Within r2SCAN+rVV10, RaMg2Sb2 in P-3m1 is found to have a formation enthalpy of -0.9 eV/atom. Within DFT-r2SCAN, Mo₂Cr₃C₂ in C2/m, no. 12 is found to have a formation enthalpy of 0.0 eV/atom. ZrPtAl in Pnma, no. 62 was studied in DFT-r2SCAN, where its formation enthalpy equals -1.1 eV/atom. Within DFT-r2SCAN, Ca₂RhIn₆ in P3̄m1, no. 164 is found to have a formation enthalpy of -0.4 eV/atom. Within DFT-r2SCAN, tr3-calcium disilicide is found to have a formation enthalpy of -0.4 eV/atom. In experiments on CaSi2 (6-layer polytype, R-3m), the formation enthalpy is -113.4 kJ/mol (powder, 298 K, Knudsen effusion mass spectrometry and microbalance). ordered Hf₂CuAs₀.₅P₀.₅ in Pm, no. 6 was studied in DFT-r2SCAN, where its formation enthalpy equals -0.8 eV/atom. Within r2SCAN+rVV10, C₇H₆N₄O₂ in P2₁/c, no. 14 is found to have a formation enthalpy of -0.2 eV/atom. C₇H₇FN₂S in P2₁/c, no. 14 was studied in r2SCAN+rVV10, where its formation enthalpy equals -0.2 eV/atom.